{"formula": "TiN", "sg": "P-62m", "xc": "DFT (r2SCAN)", "V/N [A^3/atom]": 11, "measured": "TiN (Fm-3m): volume = 9.51 Å³/atom (diffraction)"}